r2SCAN meta-GGA gives rhombohedral CGe<sub>9</sub> (#160) (remark: without LO-TO splitting) a maximum zone-center phonon frequency (no LO-TO splitting) of 636 cm-1. HSEsol gives tetragonal AlPt (#123) a density of states within about 0.4 eV of the Fermi energy of 0.270 states/eV per atom and a maximum phonon frequency at Γ (simulation cell) of 289.5 cm-1. r2SCAN meta-GGA gives B3PAsSb (Cm) a mean distance d<sub>avg</sub> of the 4 nearest atoms from the B site of 2.106 Å. DFT (PBEsol) gives tetragonal ClFNa (#139) (remark: without LO-TO splitting) a maximum zone-center phonon frequency (no LO-TO splitting) of 476 cm-1. r2SCAN meta-GGA gives orthorhombic AuInPd<sub>2</sub> (#25) a density of states within about 0.2 eV of the Fermi energy of 0.346 states/eV per atom, a mean Fermi speed of 7.378 10⁵ m/s, an intraband plasma frequency ω<sub>p</sub> (isotropic average) of 6.129 eV and a directionally averaged resistivity–mean free path product of 11.80 10⁻¹⁶ Ω m². DFT-LDA gives ZrSi2 (Cmcm) a density of states within about 0.2 eV of the Fermi energy of 0.261 states/eV per atom. SCAN predicts that tetragonal Ba<sub>2</sub>H<sub>4</sub>Pd (#139) has a mean atomic volume of 18 Å^3/atom. HSE06 hybrid DFT gives delafossite LaCuO2 (R-3m) (-2.4% biaxial strain in the (0001) plane) a calculated electronic band gap of 4.0 eV. MS2 gives tetragonal AgAl<sub>6</sub>Cu (#123) a density of states within about 0.2 eV of the Fermi energy of 0.350 states/eV per atom. r2SCAN meta-GGA gives CuV2O6 (P-1) (+1% uniaxial strain along [001], other dimensions held) a highest spin moment of any atom of 0.664 Bohr magnetons, an energy difference ΔE with respect to the unstrained lattice of 0.473 meV atom⁻¹ and a tension-positive uniaxial stress of 1.248 GPa. As measured, CuV2O6 (P-1) has an ordered moment of 0.72 μB (for Cu, assuming one of two possible magnetic structures, extrapolated to 0 K, by neutron diffraction, on a powder). r2SCAN meta-GGA gives BeCd4SSe4 (R3m) (remark: without LO-TO splitting) a maximum zone-center phonon frequency (no LO-TO splitting) of 528 cm-1. Stillinger-Weber (force field) gives trigonal Cd<sub>2</sub>HgS<sub>4</sub>Zn (#156) a mean atomic volume of 24 Å^3/atom. r2SCAN meta-GGA predicts that monoclinic Si<sub>4</sub>TaZr (#8) has a mean atomic volume of 17 Å^3/atom. GW (G₀W₀@HSE06) gives B2AsSb (R3m) a calculated electronic band gap of 1.4 eV. DFT (PBEsol) predicts that tetragonal CaInN (#129) has a compression modulus of 77 GPa. LAK predicts that rhombohedral GeNiSr<sub>2</sub> (#160) has a density of states within about 0.2 eV of the Fermi energy of 0.835 states/eV per atom and a mean Fermi speed of 2.744 10⁵ m/s. HSE06 hybrid DFT gives AuNbF6 (Fm-3m) a calculated electronic band gap of 4.0 eV. HSE06 hybrid DFT predicts that Ag6InSn (Fm-3m) has a calculated electronic band gap of 0.0 eV. MACE-MPA-0 (machine-learned potential) gives hexagonal calcium zinc oxysulfide (CaZnOS) (#186) (+0.75% uniaxial strain along [11-20]) a mean atomic volume of 18 Å^3/atom. DFT-LDA gives tetragonal MgPd<sub>6</sub>Y (#123) a calculated electronic band gap of 0.0 eV. DFT (PBEsol) gives tetragonal silver selenogallate (AgGaSe<sub>2</sub>) (#115) a compression modulus of 60 GPa. Experiment gives AgGaSe2 (chalcopyrite, I-42d) a bulk modulus of 54.8 GPa. r2SCAN meta-GGA gives orthorhombic Ga<sub>2</sub>SiSnSr<sub>3</sub> (#44) a theoretical density of 4.499 g cm⁻³, a mean nearest-neighbor separation of 2.880 Å, a cell parameter a of 4.315 Å, a lattice parameter b of 4.861 Å, a c-axis lattice parameter of 19.33 Å and a mean distance d<sub>avg</sub> of the 2 nearest atoms from the Si site of 2.547 Å. GAM gives orthorhombic MnO<sub>3</sub>Sr<sub>2</sub> (#71) a density of states within about 0.4 eV of the Fermi energy of 0.127 states/eV per atom, a degree of spin polarisation around E<sub>F</sub> of -6.56 % and a highest spin moment of any atom of 3.798 Bohr magnetons. DFT-LDA predicts that cubic CaGeSr (#216) has a calculated electronic band gap of 0.3 eV.